Q: What does PBEsol give for Tl3SbSe3 [R3m]?
A: The bulk modulus is 23 GPa.

Task: estimate the HSE06 result for CrB-type ScSi [Cmcm] (at p = 5 GPa).
Answer: density of states within about 0.2 eV of the Fermi level 0.389 states/eV per atom and mean Fermi velocity 5.816 10⁵ m/s

Measurements on MgSiN2 (wurtzite-derived orthorhombic, Pna21) at ambient pressure find a highest zone-centre phonon of 1026 cm⁻¹ (powder, Raman).
Task: estimate the PBEsol result for chalcopyrite MgSiN2 [I-42d] (at 10 GPa) (remark: without LO-TO splitting).
Answer: highest zone-center phonon frequency 910 cm-1

Task: estimate the PET-OMat-S (machine-learned potential) result for Sc3IrGa5 [P-62m].
Answer: shear modulus (Hill average) 59.57 GPa, Young's modulus (Hill average) 148.3 GPa, elastic constant C11 165.3 GPa, elastic constant C12 50.61 GPa, elastic constant C13 72.49 GPa and elastic constant C33 149.4 GPa

Experimentally, unstrained AlAs (F-43m) has a thermal conductivity of 0.8 W/(cm K) (300 K) and a thermal conductivity of 98 W/(m K) (300 K).
Task: estimate the r2SCAN result for AlAs (-1.5% (001) biaxial strain).
Answer: lowest optical phonon at the zone centre (negative if imaginary) 364.3 cm⁻¹, mean lattice thermal conductivity at 300 K 103.0 W/(m K), lattice thermal conductivity across the c axis at 300 K 101.2 W/(m K), lattice thermal conductivity along the c axis at 300 K 106.5 W/(m K) and mean lattice thermal conductivity at 300 K with a single isotope of each element 103.0 W/(m K)

Task: estimate the PBEsol result for TiPdGe [F-43m].
Answer: mean electron effective mass 1.12 m_e

Task: estimate the HSE06 result for ScNiAl2 [Cmcm] (remark: doubtful: it includes the strain energy of another functional's geometry).
Answer: formation energy -0.73 eV/atom

Q: What does r2SCAN give for B1 MgSe?
A: The highest zone-centre vibration of the computed cell is 216.7 cm⁻¹.

Q: What does vdW-DF3-opt2 give for TiNbGaAl [Pmmm]?
A: The volume is 15.9 Å³/atom.

Q: What does PBEsol give for LaPbO₂Cl [I4mm]?
A: The hole mass (harmonic mean over directions) is 1.641 m_e, the shear modulus (Hill average) is 21.92 GPa, the Young's modulus (Hill average) is 54.90 GPa, the elastic constant C11 is 108.0 GPa and the elastic constant C12 is 46.29 GPa.

Task: estimate the GAM result for V₃Mo₂ [Fmmm].
Answer: density of states within about 0.4 eV of the Fermi level 1.146 states/eV per atom

Task: estimate the HSE06+D3(BJ) result for Ti3SO5 [P31m] (remark: doubtful).
Answer: mean electron effective mass 1.69 m_e

Q: What does PBEsol give for Ba₃OSe₂ [P-3m1]?
A: The volume is 29.5 Å³/atom.

Task: estimate the HSE06 result for La2Ru2GeSi [P4mm] (at 4 GPa) (remark: without LO-TO splitting).
Answer: highest zone-center phonon frequency 359 cm-1

Q: What does PET-OMAD-S (machine-learned potential) give for CaLaSbTe [R3m]?
A: The shear modulus (Hill average) is 17.84 GPa, the Young's modulus (Hill average) is 46.71 GPa, the elastic constant C11 is 65.50 GPa, the elastic constant C12 is 26.13 GPa, the elastic constant C13 is 34.12 GPa and the elastic constant C33 is 48.66 GPa.

Q: What does PBEsol give for ordered Al₁.₅Ga₀.₅S₃ [P1]?
A: The hole mass (harmonic mean over directions) is 1.387 m_e, the shear modulus (Hill average) is 24.07 GPa, the Young's modulus (Hill average) is 58.29 GPa, the highest zone-centre vibration of the computed cell is 493.7 cm⁻¹, the energy of mixing from Ga2S3 and Al2S3 in the Cc structure is 1.959 meV/atom and the Poisson's ratio (Hill average) is 0.211.

Q: What does BEEF-vdW give for RbSrMgIn [F-43m]?
A: The density of states within about 0.2 eV of the Fermi level is 1.015 states/eV per atom and the mean Fermi velocity is 4.146 10⁵ m/s.

In the lab, Au3Cd (P4/mmm) shows a volume of 17.46 Å³/atom (diffraction).
Task: estimate the optB88-vdW result for Au₃Cd [Pm-3m].
Answer: volume 18.6 Å³/atom

Q: What does PBEsol give for LaScS₂ [P4/mmm]?
A: The resistivity times mean free path, ρλ (mean over directions) is 10.37 10⁻¹⁶ Ω m², the resistivity times mean free path, ρλ (in the basal plane) is 10.54 10⁻¹⁶ Ω m², the resistivity times mean free path, ρλ (along c) is 10.06 10⁻¹⁶ Ω m², the Poisson's ratio (Hill average) is 0.314, the longitudinal speed of sound in a polycrystal is 5.502 km/s and the transverse speed of sound in a polycrystal is 2.866 km/s.

Q: What does SOGGA give for ordered Ga₀.₅Al₀.₅P [R-3m] (+2% (0001) biaxial strain)?
A: The volume is 21.1 Å³/atom.

Task: estimate the PBEsol+D3(BJ) result for BeCu₂GeTe₂Se₂ [C2] (remark: doubtful: it includes the strain energy of another functional's geometry).
Answer: formation energy -0.14 eV/atom

Q: What does r2SCAN+SOC give for Mg₃Zn₃S₄Se₂ [P4mm] (lattice parameters set to Mg₃Cd₃S₄Se₂ values)?
A: The calculated band gap is 0.72 eV.

Task: estimate the r2SCAN result for Zr₅Si [Cmmm].
Answer: density of states within about 0.2 eV of the Fermi level 1.256 states/eV per atom, Drude plasma energy (mean over directions) 3.036 eV and resistivity times mean free path, ρλ (mean over directions) 13.85 10⁻¹⁶ Ω m²

Q: What does r2SCANh give for SrNiF₆ [R-3m]?
A: The calculated band gap is 3.47 eV.

Task: estimate the r2SCAN result for Lu₄S₃O₄ [Amm2].
Answer: density 8.174 g/cm³, mean distance to the nearest neighbour 2.235 Å, lattice constant a 8.042 Å, lattice constant b 3.678 Å, lattice constant c 11.81 Å and mean distance from the Lu site to its 4 nearest neighbours 2.200 Å

Q: What does PBEsol give for Hf₅Pd₃ [P4/mmm] (remark: without LO-TO splitting)?
A: The highest zone-center phonon frequency is 163 cm-1.

Task: estimate the r2SCAN result for RbKSe [F-43m].
Answer: mean electron effective mass 0.34 m_e

Task: estimate the PBEsol result for B2Al4P5As [P3m1].
Answer: transverse speed of sound in a polycrystal 4.376 km/s and elastic Debye temperature 554.8 K

Task: estimate the r2SCAN+D4 result for ordered In₀.₂₅Al₀.₇₅N [Amm2] (uniaxially strained by -0.8% along [100]).
Answer: calculated smallest direct gap 2.414 eV

Task: estimate the SevenNet-l3i5 (machine-learned potential) result for Ru2AlSi [Fm-3m].
Answer: volume 13.0 Å³/atom

Q: What does r2SCAN give for La2BiO2 [I4/mmm] (+2.25% shear strain between [001] and [100])?
A: The mean distance to the nearest neighbour is 2.632 Å, the shortest distance from O to its first shell of neighbours is 2.371 Å and the longest distance from O to its first shell of neighbours is 2.375 Å.

Task: estimate the PBEsol result for ordered Si₀.₇₅Ge₀.₂₅O₂ [P1].
Answer: volume 16.2 Å³/atom